## 2H-LiNbS2 [P63/mmc, No. 194], at p = 12 GPa
DFT (PBEsol) results
cell length a: 3.234 Å
cell length c: 12.17 Å
ρ: 4.942 g/cm³
avg. NN distance r_NN: 2.395 Å
shortest Nb–neighbor distance in the first coordination shell: 2.435 Å
longest Nb–X distance (X = first-shell neighbor): 2.435 Å
measured: LiNbS2 (P63/mmc) at ambient pressure: a = 3.331, c = 12.9 Å (diffraction)